When anatase HfO2 [No. 141] is calculated with GW (G0W0 from PBE), the calculated Eg^dir is 6.572 eV. Experiment gives HfO2 (phase not stated) a smallest direct gap of 5.9 eV.
When CdZn3S3Se [R3m] is calculated with GW (G0W0 from PBE), the calculated Eg^dir is 2.420 eV.
When rhombohedral PbSnPAs [No. 160] is calculated with PBE+D3(BJ), the calculated Eg^dir is 0.649 eV.
We ran PBE on trigonal ordered In0.5Ga0.5P [No. 156] (at 6 GPa) and found that its calculated Eg^dir is 0.832 eV. In the lab, In0.5Ga0.5P (alloy, F-43m) at ambient pressure shows a band gap of 1.9 eV (295 K).
When orthorhombic AgCuO [No. 67] (at 2.5 GPa) is calculated with HSE06 (remark: doubtful: the step to a band edge, which was taken from another method's bands, may not hold here), the calculated Eg^dir is 1.466 eV.
We ran PBE0@PBE on cubic AlGe2TaO6 [No. 225] and found that its calculated Eg^dir is 3.821 eV.
When MgSiN2 [P3m1] is calculated with HSE06+D3(BJ), the calculated Eg^dir is 2.865 eV. In the lab, MgSiN2 (Pna21) shows a smallest direct gap of 6.35 eV (film, optical transmittance).
We ran mBJ on trigonal ordered Mg0.375Zn0.625O [No. 156] (+3% uniaxial strain along [1-100], other dimensions held) and found that its calculated Eg^dir is 2.835 eV.
We ran HSE06@PBE on monoclinic ordered Ga0.125Al0.875N [No. 8] and found that its calculated Eg^dir is 5.193 eV.
When rhombohedral YInGa2O6 [No. 146] is calculated with r2SCAN, the calculated Eg^dir is 3.316 eV.
When cubic GeZrO3 [No. 221] (at 6 GPa) is calculated with PBE, the calculated Eg^dir is 1.859 eV.
When Al2PAs [R3m] (at 8 GPa) is calculated with PBEsol, the calculated Eg^dir is 2.000 eV.
When trigonal La2YAlO6 [No. 156] is calculated with PBE0, the calculated Eg^dir is 5.196 eV.
When cubic Na2O [No. 224] (on the lattice of Ag2O) is calculated with PBEsol+D3, the calculated Eg^dir is 0.792 eV.
When monoclinic ScGa2PO7 [No. 8] (+1.5% uniaxial strain along [010]) is calculated with GW (G0W0 from PBEsol), the calculated Eg^dir is 6.557 eV.
We ran rev-vdW-DF2 on Ge4SSe2Te [Pm] (+3% uniaxial strain along [010]) and found that its calculated Eg^dir is 0.531 eV.